First-principles data

Calculations on GdNbO₄ (gadolinium orthoniobate) (space group I4₁/a, tetragonal) with hybrid DFT (HSE06) yield a computed band gap of 5.54 eV. When GdNbO4 (monoclinic fergusonite, C2/c) is measured, the band gap is 4.93 eV (powder, UV-vis diffuse reflectance).

With DFT (r2SCAN), we obtain for TmRu (space group Pm3̄m, cubic) (remark: 4f moments left out) a magnetic moment of 0.00 μB per atom.